Simulation summary

When Ga4PAs2Sb in Pm, #6 is calculated with HSE12s, the calculated widest gap near the Fermi level is 0.743 eV and the calculated gap between filled and empty levels is 0.743 eV.
We ran HSE03 on a neutral Ru interstitial in SrRuCoO6 in P312, #149 (supercell size: 27 atoms) and found that its calculated widest gap near the Fermi level is 0.389 eV, its calculated gap between filled and empty levels is 0.288 eV, its net spin moment of the cell is 3 μB and its largest spin moment on one atom is 1.927 μB.
When a neutral Si interstitial in KAlSiO4 in I-4, #82 (supercell size: 28 atoms) is calculated with LAK, the calculated widest gap near the Fermi level is 2.607 eV and the calculated gap between filled and empty levels is 1.941 eV.
When S substituting for Te in Ba2Ag2SeTeF2 in P4mm, #99 (1 out of 4) is calculated with HLE16, the calculated widest gap near the Fermi level is 2.571 eV and the calculated gap between filled and empty levels is 2.571 eV.
We ran HSE on Zn substituting for vanadium in indium vanadate-V (1 out of 4) and found that its calculated widest gap near the Fermi level is 0.983 eV, its calculated gap between filled and empty levels is 0.768 eV, its net spin moment of the cell is 3 μB and its largest spin moment on one atom is 0.862 μB.
When neutral Cu in an interstitial position in Sr2ScO3Cl in P4/nmm, #129 (supercell size: 28 atoms) is calculated with r²SCAN, the calculated widest gap near the Fermi level is 2.467 eV and the calculated gap between filled and empty levels is 0.342 eV.
We ran LC-ωPBE on Cr substituting for Cu in H2CuSe2O6 in P2_1/c, #14 (1 out of 4) (remark: not the ground state; doubtful) and found that its calculated widest gap near the Fermi level is 4.897 eV.
When N substituting for O (site 1 of 2) in ScGe2TaO8 in I-4m2, #119 (1 out of 32) is calculated with HSE, the calculated widest gap near the Fermi level is 2.581 eV, the calculated gap between filled and empty levels is 2.581 eV, the net spin moment of the cell is 1 μB and the largest spin moment on one atom is 0.649 μB.
We ran GGA-PBEsol on YCu2BiO2Se2 in P4mm, #99 and found that its calculated widest gap near the Fermi level is 0.535 eV and its calculated gap between filled and empty levels is 0.535 eV.
When Ni substituting for In in yttrium indium oxide in P6_3cm, #185 (1 out of 6) is calculated with HSE (remark: doubtful), the calculated widest gap near the Fermi level is 2.336 eV. Experiment gives undoped YInO3 (P63cm) a band gap of 3.8 eV (powder, diffuse reflectance edge).
We ran HSE on Sr3CoRuO6 in R-3c, #167 and found that its calculated widest gap near the Fermi level is 1.641 eV, its calculated gap between filled and empty levels is 1.641 eV and its largest spin moment on one atom is 2.719 μB.
When Sb substituting for As (site 4 of 4) in In4GaPAs4 in Cm, #8 (25% Sb-doped) is calculated with r²SCANh+SOC, the calculated widest gap near the Fermi level is 0.492 eV and the calculated gap between filled and empty levels is 0.492 eV.